When V (Im-3m) is measured, the plasma energy is 4.9 eV (295 K, Drude fit). At the revPBE level, bcc V shows a density of states within about 0.2 eV of the Fermi energy of 1.834 states/eV per atom, a mean Fermi velocity ⟨vF⟩ of 3.782 10⁵ m/s, a Drude plasma energy ħω_p averaged over directions of 7.822 eV and a ρ × λ (directional average) of 3.602 10⁻¹⁶ Ω m².